DFT results

DFT-PBE run on cubic ClO₄Rb in No. 216, (001) in-plane biaxial strain of +1.2% finished: density = 2.522 g/cm³, mean distance to the nearest neighbour = 1.769 Å, shortest distance from Cl to its first shell of neighbours = 1.471 Å, longest distance from Cl to its first shell of neighbours = 1.471 Å, strain normal to the (001) plane = -0.920 %; vs observed: unstrained ClO4Rb (Pnma): density = 3.01 g/cm³
DFT-r2SCAN run on CaF2-type platinum dialuminide finished: density = 8.050 g/cm³, mean distance to the nearest neighbour = 2.555 Å, lattice constant a = 5.901 Å, mean distance from the Al site to its 4 nearest neighbours = 2.555 Å; vs observed: density = 7.963 g/cm³ (X-ray), a = 5.927 Å (polycrystal, Guinier powder XRD)
DFT-PBEsol run on C3Si5 in Pmm2 finished: density = 2.879 g/cm³, mean distance to the nearest neighbour = 1.935 Å, lattice constant a = 3.191 Å, lattice constant b = 3.245 Å, lattice constant c = 9.830 Å, mean distance from the C site to its 4 nearest neighbours = 1.885 Å
DFT-PBEsol run on trigonal C₆Ta₅Ti in No. 164 finished: density = 13.12 g/cm³, mean distance to the nearest neighbour = 2.207 Å, lattice constant a = 3.130 Å, lattice constant c = 15.29 Å, mean distance from the Ti site to its 6 nearest neighbours = 2.187 Å
DFT-PBE run on AuGaSe2 in I-42m finished: density = 5.230 g/cm³, mean distance to the nearest neighbour = 2.561 Å, lattice constant a = 7.258 Å, lattice constant c = 10.24 Å, mean distance from the Au site to its first shell of neighbours = 3.254 Å
DFT-r2SCAN run on Ni4In5Ga3 in P-43m finished: density = 7.900 g/cm³, mean distance to the nearest neighbour = 2.570 Å, lattice constant a = 5.981 Å, mean distance from the Ni site to its 8 nearest neighbours = 2.590 Å
DFT-PBE run on FeCo3B2 in Fmm2 finished: density = 7.996 g/cm³, mean distance to the nearest neighbour = 2.128 Å, lattice constant a = 4.221 Å, lattice constant b = 7.135 Å, lattice constant c = 7.013 Å, mean distance from the Co site to its 15 nearest neighbours = 2.471 Å
DFT-PBEsol run on Sc3GaN4 in P4/mmm finished: density = 4.993 g/cm³, mean distance to the nearest neighbour = 2.170 Å, lattice constant a = 3.135 Å, lattice constant c = 8.817 Å, mean distance from the Ga site to its 6 nearest neighbours = 2.198 Å